Computed values

CuPt-ordered Ga2SbAs | DFT-PBEsol | volume 25.9 Å³/atom
SnReS2Se2 (No. 156) | DFT-PBE | density of states within about 0.4 eV of the Fermi level 0.475 states/eV per atom
TiAgPt2 (No. 123) | DFT-PBEsol | energy of formation -0.49 eV/atom
MnCoS (F-43m) | DFT-PBEsol | elastic Debye temperature 251.8 K
α-GeSe (Pnma) | DFT-r2SCAN | theoretical smallest direct gap 1.212 eV; vs measured: smallest direct gap 1.21 eV (orthorhombic layered, 300 K, photoreflectance)
rock-salt GeC (Fm-3m), +1.5% biaxial strain in the (001) plane | GFN1-xTB (tight binding) | density of states within about 0.2 eV of the Fermi level 0.489 states/eV per atom | mean Fermi velocity 5.534 10⁵ m/s | energy relative to the unstrained cell 4.114 meV/atom | mean in-plane stress, positive in tension 4.454 GPa
CdZnSSe (No. 25), +0.8% uniaxial strain along [001] | PET-MAD-S 1.6 (machine-learned potential) | volume 24.0 Å³/atom
BaPbBr6 (No. 166) | WC (remark: without LO-TO splitting) | top optical phonon 168 cm-1
RuSTe (No. 8), +1% biaxial strain in the (001) plane | DFT-PBEsol | volume 19.9 Å³/atom
HfZr3C3N (R3m), +2.4% biaxial strain in the (0001) plane, other dimensions held | AM05 | density of states within about 0.2 eV of the Fermi level 0.159 states/eV per atom
Sn2Cd2SSe3 (Pm) | rev-vdW-DF2 | energy of formation -0.49 eV/atom
W3MoFe8 (P3m1), +1% biaxial strain in the (10-10) plane | SevenNet-0 (machine-learned potential) | energy relative to the unstrained cell 2.843 meV/atom | mean in-plane stress, positive in tension 3.678 GPa
NaAg2VF6 (No. 14) | PBE+U | energy of formation -2.40 eV/atom
Cs2Sn2Cl3Br3 (No. 99), +0.8% biaxial strain in the (110) plane | DFT-PBEsol | lattice constant a 5.656 Å | lattice constant c 11.46 Å | density 3.848 g/cm³ | mean distance to the nearest neighbour 2.996 Å | shortest distance from Cl to its first shell of neighbours 2.705 Å | longest distance from Cl to its first shell of neighbours 2.829 Å
Ti2VMoN4 (No. 8) | PET-MAD-S 1.6 (machine-learned potential) | lowest optical phonon at the zone centre (negative if imaginary) 166.3 cm⁻¹
Na2InClBr2 (No. 156) | DFT-PBEsol | volume 27.4 Å³/atom